CsAuI4O12 (P-1): calculated and measured properties

Volume. Calculations give 17.2 Å³/atom with r2SCANh and 17.32 Å³/atom with r²SCAN. Measurements give 17.04 Å³/atom (293 K, diffraction).